{"compound": "Ti6Al4Bi", "space_group": "P4/nmm", "method": "r²SCAN", "volume [Å³/atom]": 17}
{"compound": "Hf3TaNi4AlSn3", "space_group": "P-42m", "method": "r²SCAN", "volume [Å³/atom]": 18}
{"compound": "Ca6MgRh2", "space_group": "Immm", "method": "r2SCAN+rVV10", "volume [Å³/atom]": 29}
{"compound": "half-Heusler HfNiSn", "method": "r2SCANh", "volume [Å³/atom]": 19, "experiment": "volume 18.76 Å³/atom (diffraction)"}
{"compound": "Ti4NiCd2", "space_group": "I4/mmm", "method": "r²SCAN", "volume [Å³/atom]": 17}
{"compound": "K2InIO6", "space_group": "Fm-3m", "method": "r²SCAN", "volume [Å³/atom]": 13}
{"compound": "Y2HfO5", "space_group": "C2/c", "method": "r²SCAN", "volume [Å³/atom]": 14}
{"compound": "LaO", "space_group": "P-3m1", "method": "r2SCAN+rVV10", "volume [Å³/atom]": 23}